Computed values

InTe (space group P63/mmc, #194), 2D sheet, layer count 2; HSE06@PBE; calculated smallest direct gap 1.603 eV [experiment: InTe (P63/mmc): band gap 2.1 eV (film, 1 layer, scanning tunnelling spectroscopy)]
MgCd3S4 (space group P21/m); HSE06@PBE; calculated smallest direct gap 1.686 eV
stishovite (SiO2) (space group P42/mnm), (100) surface, 12.7 Å film; r2SCAN; calculated smallest direct gap 5.617 eV [experiment: bulk SiO2 (P42/mnm): optical gap 8.75 eV (single crystal, 290 K, optical absorption threshold)]
Cu2O (space group Pn-3m), (111) surface, 9.8 Å film; HSE06; calculated smallest direct gap 1.894 eV [experiment: bulk Cu2O (cuprite, Pn-3m): band gap 2.06 eV]
BaSnS2, thin film exposing the (010) face, ≈12-Å-thick layer; HSE06@PBE; calculated smallest direct gap 2.526 eV
ScAgP2S6 (space group P-31c, #163); LDA; calculated smallest direct gap 1.826 eV
In5NP3As (space group Imm2), (010) surface, 6.1 Å film; LDA (remark: doubtful: the gap is so narrow that the bands may be crossed or inverted); calculated smallest direct gap 0.052 eV
ordered InSe0.5S0.5 (space group P3m1, #156), 2D sheet, layer count 2; HSE06@PBE; calculated smallest direct gap 1.947 eV
rock-salt PbSe (space group Fm-3m); HSE06@PBE; calculated smallest direct gap 0.428 eV [experiment: smallest direct gap 0.29 eV (rocksalt, 300 K)]
ordered Sb2Se0.5Te2.5 (space group P2/m, #10), 2D sheet, 1L nanosheet; r2SCAN+D3(BJ); calculated smallest direct gap 0.991 eV
CdGeN2, (11-20) film, about 8 Å thick (on the ordered crystal's own axes), with Hg for the outermost Cd; LDA; calculated smallest direct gap 0.447 eV
Li3Bi (space group P63/mmc, #194), (0001)-oriented surface, 4.3 Å thick film; r2SCAN+D3(BJ); calculated smallest direct gap 1.214 eV
ordered In0.5Al0.5P0.5Sb0.5 (space group R3m, #160), (11-20)-oriented surface, 10.8 Å thick film; PBE; calculated smallest direct gap 0.813 eV
BaSbBr (space group Fdd2, #43), (010)-oriented surface, 7.7 Å thick film; PW91 (remark: doubtful: the gap is so narrow that the bands may be crossed or inverted); calculated smallest direct gap 0.211 eV
PtSnSe (space group P213); HSE06; calculated smallest direct gap 1.049 eV
ScInN2 (space group P4/mmm); revPBE; calculated smallest direct gap 1.144 eV